Simulation summary

zinc telluride by vdW-DF2 => longitudinal sound velocity 3.47 km/s, shear wave velocity 1.94 km/s, Debye temperature T_D 201 K; vs experiment: longitudinal speed of sound 3.8 km/s (298 K), Debye temperature 225 K (cubic, single crystal)
filled skutterudite EuRu₄Sb₁₂ by PBE => longitudinal sound velocity 4.33 km/s, shear wave velocity 2.35 km/s, Debye temperature T_D 267 K; vs experiment: Debye temperature 262 K (filled skutterudite, single crystal, calorimetric, fitted together with an Einstein mode)
B1 sodium fluoride by SCAN => longitudinal sound velocity 5.89 km/s, shear wave velocity 3.32 km/s, Debye temperature T_D 476 K; vs experiment: longitudinal speed of sound 5.663 km/s (NaCl structure, polycrystal, derived from elastic constants and density, VRH average), transverse speed of sound 3.33 km/s (isotropic speed), Debye temperature 474.5 K (rock salt, from elastic constants)
cerium hexaboride in Pm3̄m, No. 221 by PBEsol => longitudinal sound velocity 8.28 km/s, shear wave velocity 4.94 km/s, Debye temperature T_D 731 K; vs experiment: Debye temperature 520 K (diffraction, x-ray)
FeTe2O5Br in P21/c by LDA (remark: it relaxed far from the starting structure) => longitudinal sound velocity 3.77 km/s, shear wave velocity 2.07 km/s, Debye temperature T_D 273 K
lutetium nickel borocarbide in I4/mmm, No. 139 by optB88-vdW => longitudinal sound velocity 5.82 km/s, shear wave velocity 2.95 km/s, Debye temperature T_D 442 K; vs experiment: Debye temperature 360 K (calorimetric, specific heat)
rhombohedral trinickel disulfide by vdW-DF3-opt2 => longitudinal sound velocity 5.94 km/s, shear wave velocity 3.09 km/s, Debye temperature T_D 434 K
perovskite KTO by vdW-DF3-opt2 => longitudinal sound velocity 7.31 km/s, shear wave velocity 4.29 km/s, Debye temperature T_D 600 K; vs experiment: Debye temperature 594 K (cubic perovskite, from elastic constants)
rhombohedral bismuth in R3̄m, No. 166 by PBE+D3 => longitudinal sound velocity 2.54 km/s, shear wave velocity 1.37 km/s, Debye temperature T_D 135 K; vs experiment: longitudinal speed of sound 2200 m/s (polycrystal), transverse speed of sound 1.1 km/s (polycrystal, 293 K), Debye temperature 119 K (0 K)
Ti₂CS in P6₃/mmc, No. 194 by PBE+D3 => longitudinal sound velocity 9.01 km/s, shear wave velocity 5.52 km/s, Debye temperature T_D 789 K; vs experiment: longitudinal speed of sound 8180 m/s (polycrystal), transverse speed of sound 5248 m/s (polycrystal), Debye temperature 765 K (hexagonal 211 MAX phase, ceramic, calorimetric, specific heat)
A15 triniobium tin by revPBE => longitudinal sound velocity 4.75 km/s, shear wave velocity 1.80 km/s, Debye temperature T_D 227 K; vs experiment: Debye temperature 233.7 K (A15, partly tetragonal below about 40 K, 0 K, calorimetric, relaxation calorimetry)
LuCoC2 in Amm2 by LDA => longitudinal sound velocity 6.01 km/s, shear wave velocity 3.40 km/s, Debye temperature T_D 505 K; vs experiment: Debye temperature 444 K (orthorhombic CeNiC2-type, calorimetric, low temperature specific heat)
BaMn₂Sb₂ in I4/mmm, No. 139 by optB86b-vdW => longitudinal sound velocity 3.37 km/s, shear wave velocity 1.85 km/s, Debye temperature T_D 205 K; vs experiment: Debye temperature 202 K (tetragonal ThCr2Si2-type, calorimetric, heat capacity)
rutile MnF2 in P42/mnm by PBE+U => longitudinal sound velocity 5.62 km/s, shear wave velocity 2.75 km/s, Debye temperature T_D 372 K; vs experiment: longitudinal speed of sound 5.777 km/s (rutile, 298 K, isotropic Hill average from single-crystal elastic constants, ultrasonic pulse), transverse speed of sound 2.841 km/s (rutile, 300 K, Hill average of single-crystal constants, pulse ultrasonic), Debye temperature 393 K (from elastic constants)
GdMnO3 in Pnma by vdW-DF2 => longitudinal sound velocity 5.47 km/s, shear wave velocity 2.99 km/s, Debye temperature T_D 423 K; vs experiment: Debye temperature 474 K (orthorhombic, 300 K)
orthorhombic Sb2Se3 in Pnma by LDA => longitudinal sound velocity 3.03 km/s, shear wave velocity 1.63 km/s, Debye temperature T_D 180 K; vs experiment: Debye temperature 240 K (orthorhombic)
rhodium metal by rVV10 => longitudinal sound velocity 6.05 km/s, shear wave velocity 3.47 km/s, Debye temperature T_D 469 K; vs experiment: longitudinal speed of sound 6190 m/s (fcc, 293 K), transverse speed of sound 3470 m/s, Debye temperature 480 K (fcc)
Cu₃Mg(OH)₆Cl₂ in P3̄m1, No. 164 by PBE+D3 => longitudinal sound velocity 4.97 km/s, shear wave velocity 2.82 km/s, Debye temperature T_D 419 K
V2AlC MAX phase in P63/mmc by optB88-vdW => longitudinal sound velocity 8.40 km/s, shear wave velocity 5.15 km/s, Debye temperature T_D 738 K; vs experiment: longitudinal speed of sound 7.989 km/s (polycrystal, ultrasonic speeds of sound), transverse speed of sound 4.913 km/s (polycrystal, ultrasonic speeds of sound), Debye temperature 658 K (211 MAX phase, calorimetric)
rock-salt AgCl in Fm-3m by BLYP => longitudinal sound velocity 2.94 km/s, shear wave velocity 1.10 km/s, Debye temperature T_D 128 K; vs experiment: longitudinal speed of sound 3.132 km/s (rock salt, 293 K, Hill average of single-crystal constants, ultrasonic pulse), transverse speed of sound 1.206 km/s (rock salt, 300 K, Hill average of single-crystal constants, ultrasonic pulse), Debye temperature 183 K (298 K, calorimetric, fitted to room-temperature data)
H-phase Ti₂AlN by r²SCAN+rVV10 => longitudinal sound velocity 8.91 km/s, shear wave velocity 5.50 km/s, Debye temperature T_D 768 K; vs experiment: longitudinal speed of sound 8700 m/s (211 MAX phase), transverse speed of sound 5.328 km/s (polycrystal, resonant ultrasound spectroscopy), Debye temperature 761 K (211 MAX phase, calorimetric)
bcc sodium by BLYP => longitudinal sound velocity 3.19 km/s, shear wave velocity 1.51 km/s, Debye temperature T_D 138 K; vs experiment: longitudinal speed of sound 3.305 km/s, transverse speed of sound 1620 m/s (at 12 MHz), Debye temperature 158 K (bcc)
chalcopyrite copper gallium selenide by AM05 => longitudinal sound velocity 4.43 km/s, shear wave velocity 2.37 km/s, Debye temperature T_D 280 K; vs experiment: Debye temperature 262 K (chalcopyrite, low-temperature limit, T to 0 K)
YAuGe in P6₃mc, No. 186 by LDA => longitudinal sound velocity 4.31 km/s, shear wave velocity 2.35 km/s, Debye temperature T_D 289 K; vs experiment: Debye temperature 289 K (calorimetric, T^3 term of the low-temperature specific heat)
ferroelectric lithium tantalate in R3c, No. 161 by BEEF-vdW => longitudinal sound velocity 5.63 km/s, shear wave velocity 3.33 km/s, Debye temperature T_D 496 K; vs experiment: longitudinal speed of sound 6.16 km/s, transverse speed of sound 3.514 km/s (trigonal, 298 K, Hill average of measured adiabatic single-crystal elastic constants), Debye temperature 527.6 K (trigonal, 298 K, from elastic constants, Hill average of measured adiabatic single-crystal elastic constants)
α-bismuth(III) oxide in P2₁/c, No. 14 by BLYP => longitudinal sound velocity 2.65 km/s, shear wave velocity 1.62 km/s, Debye temperature T_D 194 K; vs experiment: Debye temperature 316 K (α)
α-niobium dioxide in I4₁/a, No. 88 by r²SCAN+D3 => longitudinal sound velocity 7.84 km/s, shear wave velocity 3.93 km/s, Debye temperature T_D 574 K; vs experiment: longitudinal speed of sound 7.832 km/s (tetragonal, 296 K, Hill average from single-crystal constants, ultrasonic pulse), transverse speed of sound 4.041 km/s (tetragonal, 296 K, Hill average from single-crystal constants, ultrasonic pulse), Debye temperature 596 K (low-temperature phase (distorted rutile), from elastic constants)
corundum-type titanium sesquioxide in R3̄c, No. 167 by revPBE+D3 => longitudinal sound velocity 8.56 km/s, shear wave velocity 4.35 km/s, Debye temperature T_D 667 K; vs experiment: longitudinal speed of sound 8.523 km/s (α-Al2O3 type, 300 K, Hill average of single-crystal constants, ultrasonic pulse), transverse speed of sound 4.529 km/s (α-Al2O3 type, 300 K, Hill average of single-crystal constants, ultrasonic pulse), Debye temperature 689.6 K (α-Al2O3 type (trigonal), single crystal, 300 K, from elastic constants, from Hill average moduli, ultrasonic pulse)
stage-1 rubidium graphite by PBEsol => longitudinal sound velocity 8.84 km/s, shear wave velocity 5.28 km/s, Debye temperature T_D 354 K; vs experiment: Debye temperature 361.9 K (calorimetric, low-temperature calorimetry)
wurtzite InN in P63mc by BLYP => longitudinal sound velocity 5.30 km/s, shear wave velocity 2.91 km/s, Debye temperature T_D 378 K; vs experiment: Debye temperature 660 K (calorimetric, fit over narrow temperature range, heat capacity Debye fit)
boron subphosphide in R3̄m, No. 166 by r²SCAN+D4 => longitudinal sound velocity 13.6 km/s, shear wave velocity 8.84 km/s, Debye temperature T_D 1405 K; vs experiment: Debye temperature 1160 K (boron carbide type, from elastic constants, sound velocities)
ordered Mg₀.₇₅Cd₀.₂₅ in P6₃/mmc, No. 194 by BEEF-vdW => longitudinal sound velocity 4.37 km/s, shear wave velocity 2.36 km/s, Debye temperature T_D 278 K; vs experiment: Debye temperature 290 K (measured at about half the Debye temperature)